Calculated properties

* Si2GeC (P-4m2, tetragonal): DFT (PBEsol) (remark: doubtful: the cell and its end members may not have kept one structure) SiC–SiGe mixing energy (F-43m endmembers as reference) 408.5 meV per atom
* TiWC2(10-10) surface (R-3m, rhombohedral), slab thickness = 3.5 Å: DFT (PBEsol) calculated band gap Eg 0.00 eV
* PtRu2 (R32, rhombohedral), neutral vacancy on the Ru sublattice (V_Ru) (next to 4 Pt and 8 Ru), 24 atoms/cell: DFT (r2SCAN) mean outward NN displacement Δr around the defect -0.015 Å, largest atomic shift in the host crystal 0.073 Å
* InScN2, thin film exposing the (11-20) face, about 7 Å thick, with gallium in place of the outermost scandium: RPBE CBM depth below vacuum 4.10 eV
* YInN2 (R-3m): HSE06@PBE calculated lowest direct bandgap 2.758 eV
* PbFCl-type BaFCl, neutral vacancy on the Cl sublattice (V_Cl), 24 atoms/cell: DFT (r2SCAN) total spin magnetic moment of the cell 1 μ_B, largest on-site spin moment 0.017 μ_B
* Cu2SrO2 (Fddd, orthorhombic), Ba on the Sr site (Ba_Sr), 1 in every 6 substituted: MACE-MPA-0 (machine-learned potential) ΔE_sub 0.33 eV
* AlCl3 (C2/m, monoclinic): PBE+D3(BJ) atomic volume 22.1 A^3/atom [experiment: volume = 22.09 Å³/atom (diffraction)]
* Cu3Ag2Ni (C2/m, monoclinic): DFT (PBEsol) atomic volume 13.1 A^3/atom
* Mg3Sb2 (C2/m, monoclinic), neutral vacancy on the Mg sublattice (V_Mg) (6-fold site), biaxial ε∥ = -2% on (10-10), 30 atoms/cell: DFT (PBEsol) mean outward NN displacement Δr around the defect 0.017 Å, largest atomic shift in the host crystal 0.123 Å
* Ga2YN3 (P3m1, trigonal), neutral N self-interstitial (N_i), 24-atom cell, μi = μi(pure element): DFT (PBEsol) (remark: doubtful: it includes the strain energy of another functional's geometry) energy of formation 2.30 eV
* Si2SnGe (Pmm2, orthorhombic): DFT (LDA) atomic volume 23.1 A^3/atom
* SnSiTe (P4/nmm, tetragonal): DFT (LDA) calculated band gap Eg 0.00 eV
* Al3GaP3As (Pmm2, orthorhombic), neutral antisite As on the P sublattice (As_P) (site 1 of 3), 32 atoms/cell: DFT (PBE) mean outward NN displacement Δr around the defect 0.063 Å, largest atomic shift in the host crystal 0.065 Å
* Ge2ZrTiO8 (I-4, tetragonal): DFT (PBEsol) density 5.760 g/cc, ⟨dNN⟩ 1.829 Å, a 4.784 Å, c 10.39 Å, avg. distance from Ge to its 4 NNs 1.783 Å
* SnNaP (Cmc2_1, orthorhombic), Ge on the P site (Ge_P), +1% biaxial strain in the (10-10) plane (indexed on the ordered cell), 1 in 8: HSE03 (remark: doubtful) total spin magnetic moment of the cell 0.992 μ_B